Relaxed structures from a DFT study of interstitial Mo in PbSe (Fm-3m)

They can include metastable forms and reference structures, such as a clean host or a free molecule. Learned potentials proposed many of the starting structures, and made any amorphous part.

A periodic cell (MoPb27Se27, charge +4, net moment 2 μB), relaxed in DD-RSH-CAM:
55
Lattice="9.2109 0 -9.2109 0 9.2109 -9.2109 9.2109 9.2109 0" pbc="T T T"
Se 9.189 9.195 -15.315
Se 12.285 12.398 -15.333
Se 15.214 15.247 -15.173
Mo 13.782 13.671 -13.839
Se 12.448 15.244 -12.398
Se 9.316 6.111 -12.268
Pb 9.201 9.187 -12.291
Se 12.323 9.169 -12.28
Se 9.229 12.282 -12.258
Se 15.328 12.499 -12.28
Pb 15.368 9.203 -12.244
Se 6.173 9.357 -12.229
Pb 6.393 6.419 -12.007
Pb 12.038 12.003 -12.045
Se 12.316 6.099 -9.272
Se 9.21 3.056 -9.19
Pb 9.187 6.112 -9.213
Se 3.087 9.193 -9.214
Pb 6.107 9.186 -9.2
Se 9.219 9.178 -9.182
Pb 12.239 9.163 -9.246
Pb 9.187 12.235 -9.213
Se 6.142 12.277 -9.171
Se 12.277 12.265 -9.215
Se 9.223 15.304 -9.176
Pb 12.239 15.333 -9.209
Pb 6.129 3.033 -9.146
Se 6.132 6.107 -9.088
Se 15.347 9.203 -9.142
Pb 11.998 6.385 -6.398
Pb 6.359 12.001 -6.363
Pb 9.12 3.021 -6.157
Se 3.02 6.165 -6.169
Pb 2.993 9.157 -6.197
Pb 9.154 9.164 -6.159
Pb 9.191 15.336 -6.16
Se 6.092 3.045 -6.088
Pb 6.093 6.122 -6.121
Se 9.126 6.102 -6.084
Se 6.121 9.172 -6.081
Pb 15.296 9.207 -6.128
Se 12.264 9.293 -6.139
Se 9.185 12.268 -6.125
Pb 12.261 12.279 -6.139
Pb 0.042 3.033 -3.061
Se 3.101 3.044 -3.1
Pb 6.116 3.098 -3.073
Pb 3.068 6.123 -3.093
Se 9.258 9.205 -3.053
Pb 12.272 9.207 -3.103
Pb 9.187 6.147 -3.046
Se 6.206 6.23 -2.99
Pb 3.027 3.019 -0.072
Pb 6.141 6.143 -0.003
Pb 9.176 9.184 -0.011

A periodic cell (MoPb27Se27, charge +3, net moment 3 μB), relaxed in DD-RSH-CAM:
55
Lattice="9.2109 0 -9.2109 0 9.2109 -9.2109 9.2109 9.2109 0" pbc="T T T"
Se 12.18 12.433 -15.434
Se 9.183 9.194 -15.309
Se 15.207 15.244 -15.167
Mo 13.803 13.547 -13.81
Se 12.45 15.245 -12.403
Se 9.322 6.128 -12.26
Pb 9.193 9.174 -12.29
Se 12.331 9.189 -12.277
Pb 15.375 9.211 -12.239
Se 6.183 9.373 -12.22
Se 9.277 12.276 -12.247
Se 15.447 12.497 -12.165
Pb 6.343 6.385 -12.058
Pb 12.047 11.994 -12.067
Se 12.311 6.112 -9.292
Se 12.284 12.26 -9.265
Pb 6.137 3.046 -9.156
Se 9.219 3.061 -9.182
Pb 9.186 6.119 -9.212
Pb 15.344 6.141 -9.205
Pb 12.232 9.143 -9.246
Se 3.094 9.192 -9.22
Pb 6.108 9.174 -9.206
Se 9.229 9.188 -9.172
Pb 9.186 12.246 -9.211
Se 9.225 15.325 -9.176
Pb 12.24 15.331 -9.225
Se 6.142 6.125 -9.082
Se 15.357 9.203 -9.134
Se 6.153 12.27 -9.124
Pb 12.034 6.34 -6.366
Pb 6.337 11.993 -6.355
Pb 9.137 3.032 -6.167
Se 3.004 6.184 -6.183
Pb 9.153 9.147 -6.165
Pb 2.976 9.18 -6.216
Pb 9.174 15.332 -6.16
Pb 3.059 3.07 -6.128
Pb 6.074 6.102 -6.106
Se 9.107 6.117 -6.091
Se 6.124 9.189 -6.074
Pb 15.277 9.197 -6.131
Se 12.26 9.316 -6.141
Se 9.136 12.265 -6.118
Se 6.061 3.065 -6.05
Pb 0.034 3.046 -3.054
Se 3.142 3.065 -3.13
Pb 6.096 3.111 -3.091
Pb 3.085 6.101 -3.112
Pb 9.195 6.146 -3.053
Pb 12.269 9.198 -3.122
Se 6.216 6.239 -2.977
Se 9.269 9.205 -3.046
Pb 3.021 3.031 -0.054
Pb 9.169 9.17 -0.021

A periodic cell (MoPb27Se27, charge +2, net moment 4 μB), relaxed in DD-RSH-CAM:
55
Lattice="9.2109 0 -9.2109 0 9.2109 -9.2109 9.2109 9.2109 0" pbc="T T T"
Se 12.331 12.352 -15.411
Pb 15.338 18.39 -15.354
Se 9.214 9.189 -15.347
Se 15.249 15.178 -15.237
Mo 13.676 13.786 -13.668
Se 9.295 6.148 -12.284
Pb 9.194 9.195 -12.292
Se 6.173 9.293 -12.272
Se 12.301 9.272 -12.284
Se 9.246 12.287 -12.27
Se 15.418 12.361 -12.316
Se 12.293 15.495 -12.278
Pb 6.366 6.352 -12.057
Pb 12.035 12.052 -12.046
Se 12.294 6.145 -9.287
Se 6.146 12.266 -9.266
Se 9.218 3.064 -9.211
Pb 9.196 6.13 -9.201
Se 3.084 9.21 -9.226
Pb 6.138 9.198 -9.198
Se 9.219 9.198 -9.206
Pb 12.272 9.192 -9.21
Se 15.361 9.191 -9.202
Pb 15.38 12.244 -9.209
Pb 9.183 12.264 -9.192
Se 12.281 12.281 -9.245
Pb 6.144 15.336 -9.224
Se 9.215 15.343 -9.206
Pb 12.259 15.372 -9.219
Pb 9.202 18.404 -9.218
Se 6.148 6.123 -9.139
Pb 12.054 6.337 -6.368
Pb 6.294 12.058 -6.303
Se 6.166 2.979 -6.158
Pb 9.202 3.028 -6.181
Se 3.032 6.174 -6.158
Pb 3.045 9.211 -6.187
Pb 9.184 9.191 -6.158
Se 12.285 9.28 -6.162
Pb 9.217 15.331 -6.152
Pb 3.081 3.094 -6.128
Pb 6.1 6.072 -6.106
Se 9.145 6.121 -6.138
Se 6.144 9.082 -6.134
Se 9.273 12.265 -6.14
Pb 3.068 0.052 -3.089
Pb 0.014 3.064 -3.074
Pb 6.117 3.101 -3.093
Se 3.131 3.176 -3.125
Pb 3.108 6.145 -3.115
Pb 9.211 6.164 -3.055
Pb 6.168 9.215 -3.061
Se 9.237 9.212 -3.07
Se 6.167 6.182 -3.024
Pb 3.062 3.06 -0.023

A periodic cell (MoPb27Se27, charge +6), relaxed in DD-RSH-CAM:
55
Lattice="9.2109 0 -9.2109 0 9.2109 -9.2109 9.2109 9.2109 0" pbc="T T T"
Se 9.205 9.201 -15.346
Se 12.437 12.468 -15.221
Se 15.189 15.21 -15.198
Mo 13.826 13.769 -13.829
Se 12.471 15.213 -12.453
Se 15.222 12.483 -12.421
Se 9.316 6.125 -12.314
Se 12.321 9.102 -12.313
Pb 9.245 9.197 -12.288
Se 6.164 9.322 -12.282
Pb 6.184 12.261 -12.258
Se 9.186 12.319 -12.299
Pb 6.474 6.483 -11.974
Pb 11.995 11.928 -12.002
Se 12.325 6.112 -9.304
Pb 12.282 9.185 -9.253
Se 6.142 12.316 -9.256
Se 9.224 3.077 -9.22
Pb 3.062 6.141 -9.182
Pb 9.225 6.158 -9.221
Se 3.1 9.197 -9.244
Pb 6.156 9.195 -9.202
Se 9.226 9.188 -9.221
Se 15.35 9.204 -9.196
Pb 9.217 12.27 -9.225
Se 12.305 12.304 -9.188
Se 9.229 15.32 -9.217
Pb 9.217 18.403 -9.224
Pb 6.19 3.01 -9.128
Se 6.131 6.117 -9.134
Pb 11.976 6.471 -6.469
Pb 6.441 11.923 -6.445
Se 6.156 3.005 -6.155
Pb 9.117 3.006 -6.193
Pb 0.055 6.149 -6.171
Pb 6.157 6.104 -6.16
Se 3.035 6.184 -6.195
Pb 3.031 9.103 -6.201
Pb 9.194 9.185 -6.164
Pb 15.36 9.206 -6.155
Se 12.287 9.305 -6.16
Pb 12.254 12.244 -6.192
Se 9.138 6.115 -6.122
Se 6.133 9.095 -6.122
Se 9.255 12.306 -6.139
Se 3.074 3.008 -3.077
Pb 3.076 6.111 -3.079
Pb 9.175 6.156 -3.066
Se 9.245 9.21 -3.095
Pb 12.291 9.207 -3.089
Pb 0.103 3.019 -3.045
Se 6.204 6.204 -3.036
Pb 6.185 9.128 -3.046
Pb 3.035 3.006 -0.113
Pb 6.169 6.154 -0.061

A periodic cell (MoPb27Se27, charge +6), relaxed in DD-RSH-CAM:
55
Lattice="9.2109 0 -9.2109 0 9.2109 -9.2109 9.2109 9.2109 0" pbc="T T T"
Se 9.209 9.185 -15.349
Se 12.361 12.515 -15.307
Se 15.211 15.176 -15.222
Mo 13.825 13.715 -13.831
Se 15.298 12.511 -12.351
Se 12.447 15.178 -12.433
Se 9.296 6.123 -12.315
Se 12.319 9.111 -12.304
Pb 9.233 9.203 -12.288
Se 6.164 9.305 -12.275
Pb 6.159 12.268 -12.282
Se 9.214 12.303 -12.295
Pb 6.446 6.431 -11.996
Pb 12.023 11.962 -12.026
Se 12.329 6.114 -9.295
Se 9.226 3.063 -9.219
Pb 3.067 6.133 -9.189
Pb 9.218 6.134 -9.226
Se 3.097 9.184 -9.239
Pb 6.154 9.205 -9.209
Se 9.225 9.172 -9.218
Pb 12.29 9.196 -9.234
Se 15.354 9.192 -9.199
Se 6.148 12.298 -9.229
Pb 9.219 12.27 -9.221
Se 12.303 12.29 -9.217
Se 9.23 15.319 -9.215
Pb 9.223 18.406 -9.229
Pb 6.188 3.023 -9.141
Se 6.129 6.123 -9.15
Pb 11.995 6.428 -6.45
Pb 6.419 11.958 -6.423
Pb 9.131 3.015 -6.19
Pb 0.042 6.129 -6.167
Pb 6.15 6.122 -6.158
Se 3.062 6.192 -6.166
Pb 3.052 9.165 -6.19
Se 12.288 9.295 -6.157
Pb 12.273 12.251 -6.165
Pb 6.142 0.009 -6.148
Se 6.136 3.016 -6.133
Se 9.149 6.118 -6.117
Se 6.144 9.113 -6.124
Pb 9.207 9.198 -6.15
Se 9.225 12.291 -6.143
Pb 3.08 0.013 -3.087
Se 3.1 3.017 -3.1
Pb 3.075 6.116 -3.085
Pb 9.177 6.146 -3.075
Se 6.169 6.208 -3.067
Pb 6.183 9.193 -3.058
Se 9.242 9.196 -3.09
Pb 0.093 3.02 -3.049
Pb 3.041 3.007 -0.109
Pb 6.16 6.135 -0.059

A periodic cell (MoPb27Se27, charge +3, net moment 3 μB), relaxed in HSE06:
55
Lattice="9.2109 0 -9.2109 0 9.2109 -9.2109 9.2109 9.2109 0" pbc="T T T"
Se 12.412 12.199 -15.411
Pb 15.339 18.376 -15.373
Se 9.229 9.195 -15.316
Se 15.239 15.14 -15.194
Mo 13.507 13.805 -13.782
Se 15.252 12.524 -12.365
Se 9.328 6.148 -12.252
Pb 9.171 9.196 -12.293
Se 6.166 9.347 -12.25
Se 12.302 9.264 -12.246
Se 9.21 12.299 -12.244
Se 12.391 15.443 -12.191
Pb 6.365 6.342 -12.097
Pb 12 12.037 -12.03
Se 6.133 12.285 -9.251
Se 9.209 3.077 -9.188
Pb 9.147 6.128 -9.228
Se 12.298 6.142 -9.161
Se 3.085 9.209 -9.188
Pb 6.11 9.197 -9.211
Se 9.217 9.207 -9.182
Pb 12.241 9.184 -9.22
Se 15.352 9.204 -9.172
Pb 18.384 9.192 -9.223
Pb 9.154 12.247 -9.207
Pb 15.353 12.244 -9.195
Se 12.279 12.268 -9.241
Se 9.227 15.34 -9.167
Pb 12.236 15.35 -9.2
Se 6.142 6.121 -9.11
Pb 11.998 6.345 -6.389
Pb 6.326 12.042 -6.319
Se 6.176 2.958 -6.152
Pb 9.161 3.011 -6.184
Pb 3.05 9.147 -6.166
Pb 9.154 9.18 -6.163
Pb 9.176 15.311 -6.165
Pb 3.053 3.065 -6.119
Se 3.056 6.067 -6.079
Pb 6.095 6.08 -6.142
Se 9.197 6.128 -6.099
Se 6.152 9.061 -6.095
Se 12.286 9.146 -6.133
Se 9.301 12.271 -6.103
Pb 3.06 0.024 -3.077
Se 3.075 3.138 -3.109
Pb 6.099 3.087 -3.074
Pb 3.066 6.12 -3.12
Pb 9.162 6.162 -3.054
Pb 6.152 9.207 -3.062
Se 9.246 9.232 -3.051
Pb 9.224 12.269 -3.084
Se 6.183 6.253 -2.989
Pb 3.03 3.037 -0.027
Pb 6.13 6.141 -0.02

A periodic cell (MoPb27Se27, charge +3, net moment 3 μB), relaxed in DD-RSH-CAM with forces of up to 0.11 eV/Å left:
55
Lattice="9.2109 0 -9.2109 0 9.2109 -9.2109 9.2109 9.2109 0" pbc="T T T"
Se 12.403 12.202 -15.409
Pb 15.338 18.368 -15.366
Se 9.224 9.191 -15.321
Se 15.24 15.153 -15.196
Mo 13.519 13.801 -13.786
Se 15.253 12.517 -12.361
Pb 9.173 9.196 -12.288
Pb 15.362 9.22 -12.269
Se 6.165 9.341 -12.254
Se 12.305 9.257 -12.253
Se 9.322 6.147 -12.25
Se 9.209 12.298 -12.244
Se 12.396 15.437 -12.197
Pb 6.369 6.348 -12.087
Pb 12 12.037 -12.034
Se 9.207 3.079 -9.192
Pb 9.148 6.137 -9.227
Se 12.294 6.136 -9.167
Pb 15.336 6.14 -9.217
Se 3.08 9.208 -9.189
Pb 6.113 9.195 -9.211
Se 9.213 9.207 -9.183
Pb 12.242 9.185 -9.22
Se 15.349 9.205 -9.172
Pb 18.385 9.192 -9.221
Pb 9.157 12.246 -9.206
Se 6.134 12.285 -9.249
Se 12.275 12.267 -9.24
Pb 15.347 12.251 -9.202
Se 9.224 15.334 -9.168
Pb 12.245 15.353 -9.2
Se 6.145 6.119 -9.113
Pb 11.998 6.34 -6.388
Pb 6.326 12.043 -6.321
Pb 9.172 3.014 -6.175
Pb 3.047 9.148 -6.165
Pb 9.159 9.182 -6.161
Pb 9.171 15.311 -6.152
Se 6.173 2.961 -6.149
Se 3.056 6.07 -6.083
Pb 6.096 6.075 -6.139
Se 9.193 6.123 -6.105
Se 6.146 9.067 -6.094
Se 12.285 9.149 -6.134
Se 9.293 12.268 -6.112
Pb 12.267 12.272 -6.128
Pb 3.064 0.019 -3.072
Se 3.079 3.134 -3.109
Pb 6.104 3.091 -3.076
Pb 3.065 6.127 -3.113
Pb 9.181 6.161 -3.056
Se 9.244 9.232 -3.054
Pb 9.217 12.278 -3.089
Se 6.183 6.248 -2.992
Pb 3.035 3.037 -0.028
